Computed values

Formula & Space group & System & Method & Mean atomic volume [A^3/atom] & measured \\
\hline
orthorhombic TiLa2GeO7 & Cmc2_1 & - & PBEsol & 12 & - \\
monoclinic NiPtGe2 & Pm & biaxial ε∥ = -1.2%, (100) plane & PET-OMat-S (machine-learned potential) & 15 & - \\
ZrCo5NiGe6 & Cmm2 & -1% biaxial strain in the (010) plane & MACE-MPA-0 (machine-learned potential) & 13 & - \\
monoclinic ordered NiSe1.5S0.5 & C2/m & C2/m configuration, 42% heteroatomic pairs & rev-vdW-DF2 & 17 & - \\
monoclinic In4Gd & P2_1/m & - & PBEsol & 24 & - \\
NaTiS2 & P-3m1 & at 15 GPa & PBEsol & 15 & NaTiS2 (R-3m) at ambient pressure: volume 17.87 Å³/atom (diffraction) \\
Al2TeS & P4/mmm & - & WC & 21 & - \\
tetragonal NiAu6Nb & P4/mmm & - & vdW-DF2 & 19 & - \\